DFT results

[PBEsol on r²SCAN+rVV10 geometries] TiO2 with a rutile-type crystal structure, (100) film at +2% biaxial strain, space group Pnn2, the ideal rutile cell's axes (remark: not checked against measurements): mean Born dynamical charge of titanium in the a direction = 6.08 e, avg. Ti Born effective charge (BEC, bb component) = 6.48 e, average c-axis Born charge of titanium = 7.40 e, mean Born dynamical charge of oxygen in the a direction = -3.04 e, avg. O Born effective charge (BEC, bb component) = -3.24 e, average c-axis Born charge of oxygen = -3.70 e
[r²SCAN+rVV10] hydroxylated rutile SnO2(110), with 4.7 terminal OH and 4.7 bridging OH per nm², after adsorbing 0.8 HCl per nm², surface area of 1.29 nm² per cell (remark: sensitive to the slab's thickness): E_vac(modified) − E_vac(unmodified), each relative to the potential deep in the slab = 0.03 eV
[scalar-relativistic MP2] two-atom system of uncharged I and Hg in free space, lowest electronic state found, relative to the separated-atom limit (remark: not checked against measurements): two-body interaction energy at 1.6 Å separation = 28.03 eV, two-body interaction energy at 1.8 Å separation = 11.84 eV, two-body interaction energy at 2 Å separation = 4.541 eV, two-body interaction energy at 2.2 Å separation = 1.335 eV, two-body interaction energy at 2.4 Å separation = 0.052 eV, two-body interaction energy at 2.6 Å separation = -0.341 eV
[rev-vdW-DF2] sublimation reaction 1/2 Ta2Br10(s) = TaBr5(g), C2/m phase, molecular solid, 3 formula units in each primitive cell (remark: this method missed its lab check on differences between like compounds; probably too high, as the crystal has no thermal expansion or disorder): ΔS_subl (T = 298 K, P = 1 bar) = 194 J/(mol K)
[RPBE-D3//r²SCAN+rVV10] AlMe3 adsorbed on hydroxylated β-Ga2O3(010), with 5.8 terminal OH and 5.8 bridging OH per nm², coverage 0.73 per nm², intact (remark: not checked against measurements; at best metastable, as a reacted form is lower in r2SCAN+rVV10): adsorption energy relative to ½ Al2Me6 = -0.88 eV
[r²SCAN+rVV10] Pca2_1 ZrO2 (011) slab in vacuum (6 cation layers), polar axis [001], positive face: F⁻ added, negative face: O → F, 1 each per 38 Å² (remark: not checked against measurements): surface energy γ (mean of both faces, relative to the crystal and free HF and H2O at 0 K) = 1.1 J/m², total energy referenced to the monoclinic (P21/c) bulk crystal and isolated HF and H2O at T = 0 K = 477.3 meV per cation, relative energy of the parent bulk polymorph, referenced to bulk monoclinic P21/c = 34.8 meV per cation, electron potential energy in vacuum outside the positive polar surface minus that outside the negative one = 1.86 eV
[r²SCAN+rVV10//rev-vdW-DF2] SiClOH* on the Si-terminated hexagonal MoSi2(10-11) surface (remark: the same calculation in rev-vdW-DF2 missed its lab check): reaction energy of formation from gaseous H2O, SiH4, HCl and H2 = -2.82 eV
[rev-vdW-DF2] SiFCH3 on Si-terminated C54-TiSi2(111) (remark: this method missed its lab check): reaction energy of formation from gaseous CH4, SiH4, HF and H2 = -1.41 eV
[ωB97M(2)//PBE0-D3(BJ)] gas-phase reaction Al(dmap)3 + H2O → Al(OH)(dmap)2 + Hdmap, dmap: 1-dimethylamino-2-propoxo (remark: not checked against measurements; the barrier from the reactants' complex may be much higher): enthalpy of activation, ΔH‡, at T = 298 K for a single step, with separated reactants as the zero of enthalpy = 25.9 kJ mol⁻¹
[r²SCAN+rVV10] β-Si3N4(0001) with surface group densities of 6.0 nm⁻² (OH) and 6.0 nm⁻² (NH), reaction N-H* + Hf(NMe2)4 → N-Hf(NMe2)3* + HNMe2 (Hf(NMe2)4 = tetrakis(dimethylamido)hafnium) at a full inhibitor layer of bis(dimethylamino)dimethylsilane (bound by SiMe2(NMe2)2 + H* → SiC4H12N* + C2H7N; 2.0 per nm²), less one molecule per cell,, A = 1.50 nm² per cell (remark: an unconfirmed saddle; other bonds change too; the slab has a lower form): transition-state Bader charge of the reacting H atom = 0.49 e, transition-state Bader charge of the reacting Hf atom = 2.53 e
[HSE] monoclinic InGaZnO4 (P2/m, monoclinic), Zn_In center, ordered-cation model, ground-state structure for each q (remark: not checked against measurements): relaxation volume ΔV_rel of the 0 charge state = -4.6 Å³
[r²SCAN] Ge (Fd-3m, cubic), ordered Si-for-Ge substitution (1 per 2 Ge sites), electrically neutral F-43m cell of GeSi, tensile test along [111], fully relaxed apart from the imposed strain (remark: not checked against measurements; earlier instabilities weren't tested): ideal tensile strength (ITS, first local maximum in true stress) = 17.9 GPa, ε_eng at peak tensile stress = 17.5 %, solute-induced relative change in the host's ideal strength in tension = 23.1 %
[transition-state theory on rev-vdW-DF2//r²SCAN+rVV10] Mo(110) (clean surface), reaction MoCp2H2 → MoH(C5H5)2* + H* (MoCp2H2 = bis(cyclopentadienyl)dihydridomolybdenum) at a full inhibitor layer of (dimethylamino)trimethylsilane (bound by SiMe3(NMe2) → SiC5H14N* + ½ H2; 2.0 per nm²), less one molecule per cell,, supercell area 1.54 nm², p_gas = 10 Pa (remark: not checked against measurements; from a constrained structure, not a true saddle; the true top may be higher; with estimated vibrations): log10(k_rev/s⁻¹) at 250 °C = 8.7, log10 γ (γ = reaction probability per collision) at 250 °C = 0.0
[r²SCAN] non-crystalline In–Ga–Zn oxide with [In]:[Ga]:[Zn] = 1:2:1, H atom (neighbours Ga at 1.55 Å (which has 3 O); nearest O at 2.72 and 2.84 Å) at an O vacancy holding one H (charge +1; as H on metal; the missing O was bonded to 3 Ga; nearest metals Ga at 1.7 Å, Ga at 2.7 Å, Zn at 3.2 Å, Ga at 3.3 Å and Zn at 3.5 Å) (remark: such values missed their lab check, which had only other elements; a learned potential made the glass): C_Q (e²qQ/h) of ²H = 0.077 MHz, EFG asymmetry parameter η = 0.04
[HSE] an O vacancy near the interface of monoclinic HfO2(001) on amorphous SiO2, 3.4 Å into the monoclinic HfO2 from interface 1, at a site bonded to 3 Hf (remark: one site in one model; a metastable level; a nearby site is lower; a lower state of another sort isn't counted; this method missed its lab check): optical level for charge +1 to 0, above the valence-band maximum of monoclinic HfO2 = 5.17 eV, E_relax after vertical transition (+1 → 0) = 1.10 eV, optical level for charge 0 to +1, above the valence-band maximum of monoclinic HfO2 = 2.88 eV, E_relax after vertical transition (0 → +1) = 1.19 eV, ΔQ (+1/0) = 3.9 amu^½ Å
[r²SCAN] orthorhombic NiSi (Pnma, orthorhombic), freestanding [010]-oriented nanowire, 1.28 nm in diameter,, 36-atom Ni18Si18 repeat unit, axial transport at 300 K (remark: not checked against measurements): ballistic electrical conductance for a chemical potential shift of -0.2 eV = 8.73 G₀, ballistic electrical conductance for a chemical potential shift of -0.1 eV = 7.92 G₀, ballistic electrical conductance for a chemical potential shift of +0.1 eV = 7.40 G₀, ballistic electrical conductance for a chemical potential shift of +0.2 eV = 7.39 G₀
[r²SCAN+rVV10] Ti-doped polar orthorhombic HfO2 (Pca2₁) with Ti on 6.25% of cation sites, Hf30Ti2O64 SQS supercell, one configuration, matched to the polar phase's (001) plane at +3% biaxial strain, own lowest-energy orientation (remark: not checked against measurements): theoretical E_gap (counting any defect levels) = 3.5 eV
[DFT-LDA] lithium- and phosphorus-codoped wurtzite AlN, with 12.5% and 12.5% of cation sites occupied, respectively, relaxed lattice parameters and positions (zero stress), one Al36Li6P6N48 SQS, no configurational averaging: static relative permittivity ε_r normal to c at constant strain = 9.83, static dielectric constant parallel to c at constant strain, ε_∥^S = 11.75
[ωB97M-V/C-PCM//B3LYP-D4] the aqueous cleavage of the Zr-N bond of Zr(OH)3-NH2 (a cluster model of the oxidised surface of a nitride of Zr) by acid hydrolysis with H3O⁺, 3 further explicit waters, etchant at 1 mol/L, hydrolysis (remark: this method missed its lab check; includes the metal's uptake of water; the metal may hold too few waters): free energy of the pre-reaction complex with respect to the isolated reactants at 25 °C = -163.3 kJ mol⁻¹, Gibbs free energy of activation for Zr–N bond cleavage at 25 °C relative to the separated reactants = -92.0 kJ mol⁻¹, Gibbs energy ΔG of the post-reactive complex relative to the reactants at infinite separation (25 °C) = -147.8 kJ mol⁻¹
[r²SCAN] BN (F-43m), interstitial P (remark: the guest may have taken a host atom's site): minimum P–N interatomic distance in charge state +3 = 1.66 Å, minimum P–N interatomic distance in charge state +1 = 1.67 Å
[HSE06 on r²SCAN+rVV10 geometries] Be-doped rocksalt Zn0.67Mg0.33O with 16.7% of the cation sites substituted, relaxed lattice parameters and positions (zero stress), one Zn24Mg16Be8O48 SQS, no configurational averaging (remark: this method missed its lab check): theoretical E_gap (counting any defect levels) = 3.7 eV
[HSE06 on r²SCAN geometries] indium gallium oxide (amorphous, 1 In per 2 Ga), In atom (neighbours O at 2.04, 2.05, 2.05 and 2.15 Å; nearest metal Ga at 3.10 Å; 4.89 Å from the defect) at an O vacancy (charge +1; the missing O was bonded to 1 In and 2 Ga; nearest metals In at 1.9 Å, Ga at 1.9 Å, Ga at 2.3 Å, Ga at 3.1 Å and Ga at 3.7 Å) (remark: a learned potential made the glass; this form is never the stable one in HSE06): l = 0 component of the spin population in the atom's PAW augmentation sphere = 0.003 electrons, p component of the local spin magnetization in the PAW sphere = 0.001 electrons, net spin of d character in the atom's projector augmented-wave sphere = 0.000 electrons
[ωB97M-V//ωB97X-D3(BJ)] gaseous SiMeF3, name: trifluoro(methyl)silane (remark: the ion is at best metastable): Si 3p AO contribution to the excess-electron MO (optimized anion) = 39 %, Si 3s AO contribution to the excess-electron MO (optimized anion) = 25 %, F 2p AO contribution to the excess-electron MO (optimized anion) = 17 %, residual weight of the relaxed anion's extra-electron orbital after projecting out the occupied free-atom shells = 11 %, r_rms of the extra electron's orbital in the relaxed anion = 1.9 Å
[r²SCAN] hexagonal ScNiSn (P-62m, hexagonal): unit-cell edge length a = 7.176 Å, unit-cell edge length c = 3.542 Å; vs measured: a = 7.202, c = 3.533 Å